Calculated properties

Calculations on Na2HPO4 (space group P21) (+0.5% uniaxial strain along [010]) with r2SCAN+rVV10 yield a calculated minimum direct band gap of 5.685 eV. With RPBE, we obtain for ordered CdHf$_{0.5}$Ti$_{0.5}$O$_{3}$ (space group R3) a calculated minimum direct band gap of 2.659 eV. Calculations on strontium lead hafnium sulfide (SrPbHf$_{2}$S$_{6}$) (space group Amm2) with HSE06@PBE yield a calculated minimum direct band gap of 1.932 eV. With GGA-PBE, we obtain for ordered In$_{0.25}$Ga$_{0.5}$Al$_{0.25}$P (space group P$\bar{4}$m2) (+1.5% uniaxial strain along [001]) a calculated minimum direct band gap of 1.424 eV. Calculations on Na2YAuCl6 (space group Fm-3m) with revPBE yield a calculated minimum direct band gap of 2.678 eV. With GFN1-xTB (tight binding), we obtain for wurtzite Si$_{0.5}$Ge$_{0.5}$ (+2.4% biaxial strain in the (11-20) plane, other dimensions held) a calculated minimum direct band gap of 0.980 eV. With PBEsol+U, we obtain for MgMoO4 (space group Cmcm) a calculated minimum direct band gap of 3.834 eV. In the lab, MgMoO4 (C2/m) shows a band gap of 4.97 eV (single crystal, optical absorption edge). With LAK, we obtain for strontium aluminum zirconium oxide (SrAl$_{2}$ZrO$_{6}$) (space group R32) (at 12 GPa) a calculated minimum direct band gap of 4.139 eV. Calculations on tin zinc sulfide (SnZnS$_{2}$) (space group P$\bar{4}$m2) with GGA-PBEsol yield a calculated minimum direct band gap of 1.105 eV. With HSEsol, we obtain for barium lanthanum niobium oxide (Ba$_{2}$LaNbO$_{6}$) (space group Fm$\bar{3}$m) a calculated minimum direct band gap of 4.536 eV. Calculations on B$_{2}$NP (space group P$\bar{6}$m2) (at 3 GPa) with HSE06@PBE yield a calculated minimum direct band gap of 0.725 eV. With HSEsol, we obtain for ordered Sc$_{0.5}$Al$_{0.5}$N (space group P3m1) (-3.6% uniaxial strain along [11-20]) a calculated minimum direct band gap of 4.360 eV. Calculations on ordered WSe$_{0.25}$Te$_{1.75}$ (space group P3m1) with GGA-PBEsol yield a calculated minimum direct band gap of 0.640 eV. Calculations on ordered CdS$_{0.5}$Se$_{0.5}$ (space group Cm) (-0.5% biaxial strain in the (100) plane) with PBE0 yield a calculated minimum direct band gap of 2.368 eV. With GGA-PBEsol, we obtain for cesium cadmium zinc oxide (Cs$_{2}$CdZnO$_{3}$) (space group Pc) a calculated minimum direct band gap of 0.985 eV. With GGA-PBEsol, we obtain for LaYAlGaO6 (space group R3) (+1.5% biaxial strain in the (0001) plane) a calculated minimum direct band gap of 4.077 eV. With HSE06@PBE, we obtain for Na$_{2}$GeO$_{3}$ (space group Cmc2$_{1}$) a calculated minimum direct band gap of 5.143 eV. Calculations on zincblende CuCl with GGA-PBEsol yield a calculated minimum direct band gap of 0.550 eV. Measurements on CuCl (F-43m) find a band gap of 3.39 eV (γ). Calculations on ordered Ga$_{0.6}$Al$_{0.4}$As$_{0.2}$Sb$_{0.8}$ (space group Cm) (-3% biaxial strain in the (001) plane, other dimensions held) with rev-vdW-DF2 yield a calculated minimum direct band gap of 0.691 eV. Calculations on barium yttrium niobium oxide (Ba$_{2}$YNbO$_{6}$) (space group Fm$\bar{3}$m) (+0.5% biaxial strain in the (111) plane) with HSE06@PBE yield a calculated minimum direct band gap of 4.771 eV. Measurements on unstrained Ba2YNbO6 (Fm-3m) find a band gap of 3.8 eV (powder, diffuse reflectance). With GGA-PBEsol, we obtain for InAlPAs (space group P3m1) (-0.5% biaxial strain in the (0001) plane) a calculated minimum direct band gap of 1.183 eV. With HSE06@PBE, we obtain for ordered Mg$_{0.25}$Cd$_{0.25}$Zn$_{0.5}$Te (space group P3m1) a calculated minimum direct band gap of 1.589 eV. Calculations on an ultrathin sheet of ordered In$_{0.75}$Ga$_{0.25}$Te with LDA yield a calculated minimum direct band gap of 1.492 eV. Calculations on cubic WO$_{3}$ (+3% uniaxial strain along [111], other dimensions held) with GW (G₀W₀@PBE) yield a calculated minimum direct band gap of 1.841 eV. As measured, unstrained WO3 (P21/c) has a smallest direct gap of 3.5 eV (direct optical gap, photoelectrochemical).